[PBEsol] Mg2Y3CrS8 (R-3m): largest local spin magnetic moment μ_spin = 2.804 μB
[PBEsol] iron (Fm-3m) (remark: doubtful): largest local spin magnetic moment μ_spin = 0.377 μB; vs expt.: Fe (fcc, Fm-3m): ordered moment = 0.7 μB (for Fe, metastable fcc phase)
[HSE06] Fr2TlRhF6 (Fm-3m), Zn substituting for Tl, 1 in 4: largest local spin magnetic moment μ_spin = 0.422 μB, computed energy gap between occupied and unoccupied states = 0.721 eV
[PBEsol+SOC] Ra2LaOsO6 (Fm-3m), (110) surface, 6.1 Å film (remark: not the ground state): largest local spin magnetic moment μ_spin = 1.549 μB, largest absolute orbital contribution to an atom's magnetic moment = 0.072 μB
[r2SCAN+D3(BJ)-ATM] WAlO4 (C2/m), Re substituting for Al, substitution level 1/8: largest local spin magnetic moment μ_spin = 1.572 μB
[DD-RSH-CAM] ilmenite-type ZnTiO3 (R-3), Re substituting for Ti, 1 in 8 (remark: doubtful: differences from other cells or methods may come from unequal k-meshes, smearings or other settings): largest local spin magnetic moment μ_spin = 1.785 μB
[r²SCAN] AgCuFe2O4 (P-6m2): largest local spin magnetic moment μ_spin = 4.053 μB
[r²SCAN] CuBiMo2O8 (P1), neutral Bi-on-Mo antisite defect (5-fold site), 36-site supercell: largest local spin magnetic moment μ_spin = 0.640 μB
[r2SCAN+rVV10] ordered PbS0.25Se0.75 (Pmm2), neutral Pb vacancy defect (site 1 of 3), 32-site supercell: largest local spin magnetic moment μ_spin = 0.003 μB
[PBEsol] KFeCr2O8 (C2/m) (remark: not the ground state): largest local spin magnetic moment μ_spin = 3.733 μB
[HSE06] BaSrRu2O6 (I-42m), (100) surface, 5.6 Å film: largest local spin magnetic moment μ_spin = 1.158 μB
[LMBJ] nickel oxide (R-3m): largest local spin magnetic moment μ_spin = 1.740 μB; vs expt.: ordered moment = 1.94 μB (for Ni, 2 K, neutron powder diffraction)
[HSE06] Na3CrO4(100) (I-42m), 10.0 Å thick film: largest local spin magnetic moment μ_spin = 0.876 μB
[PBEsol] Cs2LiMnO4 (Cmc21): largest local spin magnetic moment μ_spin = 1.443 μB
[PBEsol] InMnF3(100) (Ama2), 8.1 Å thick film (remark: not the ground state; doubtful: the result may have an error that comes from the set-up or the analysis): largest local spin magnetic moment μ_spin = 4.183 μB
[HISS] Cs2MnF2Cl4(100) (I4/mmm), 13.8 Å thick film: largest local spin magnetic moment μ_spin = 2.913 μB
[HISS] Fe2CoNi (R3m), (11-20) surface, 7.4 Å film: largest local spin magnetic moment μ_spin = 3.373 μB
[HSE06] Cs2KCrBr6(110) (Fm-3m), 11.8 Å thick film: largest local spin magnetic moment μ_spin = 3.026 μB
[HSEsol] Rb2NaMnO4(010) (P21/m), 11.9 Å thick film: largest local spin magnetic moment μ_spin = 1.632 μB
[PBEsol] FeAl (Pm-3m): largest local spin magnetic moment μ_spin = 0.708 μB; vs expt.: ordered moment = 0 μB (for Fe)
[r²SCAN] copper(II) tantalate (Imm2): largest local spin magnetic moment μ_spin = 0.665 μB
[r²SCAN] TlCoCl3 (P63/mmc): largest local spin magnetic moment μ_spin = 2.616 μB
[PBEsol+SOC] Cs2LiMnH6 (P-3): largest local spin magnetic moment μ_spin = 2.053 μB, largest absolute orbital contribution to an atom's magnetic moment = 0.016 μB
[r2SCAN+rVV10] ScCo (Pm-3m) (remark: doubtful: the moment doesn't fit the electron count, so bands are partly filled on this k-mesh): largest local spin magnetic moment μ_spin = 1.020 μB